formula  symmetry  theory  V/N [Å^3/atom]  observed
Hf2B3  Cmcm  r2SCAN+rVV10  11.0  -
ScNi5  P6/mmm  r2SCAN  12.5  volume 12.34 Å³/atom (diffraction)
Ge2SiO6  Ibam  r2SCAN  15.1  -
Ba3Sn2  R-3  HSE06  45.3  -
TlSbO2  C2/c  rev-vdW-DF2  20.9  -
Sr2RuTaO6  C2/m  r2SCAN  12.6  -
LiTiVO4  Imma  r2SCAN+U+rVV10  10.4  -
SiTe8S7O32  P1  HSE06  15.8  -
AuAsSe  Pnma  r2SCAN+rVV10  24.5  -
Rb2Ga2Se3  C2/m  r2SCAN+rVV10  29.4  -
Zr16GaSi7  I422  r2SCAN  19.5  -
YNi4Pt  Cmmm  r2SCAN  14.2  -
La6MgCo2  Immm  r2SCAN  29.4  -
LaPd3Se4  Pm-3n  r2SCAN+rVV10  21.9  -
Sr2Sc2O5  Pbam  r2SCAN  14.3  -
Sc2InTe4  Cmcm  r2SCAN+rVV10  29.3  -
α-SnSe  -  rev-vdW-DF2  27.2  SnSe (Fm-3m): volume 27.27 Å³/atom (diffraction)
SrMo5O8  P2_1/c  HSE06  11.5  -
Ba5Co5O14  P-3m1  r2SCAN+rVV10  13.4  -
NiTeO4  P2_1/c  r2SCAN  10.9  -
Ba2ZnF6  I4/mmm  r2SCAN  15.1  -
In4AsP3  I-42m  HSE06  26.4  -
Zn2Fe(PO4)2  P21/c  r2SCAN+U  12.5  -
α-BiBr  C2/m  r2SCAN+rVV10  34.6  volume 33.90 Å³/atom (diffraction)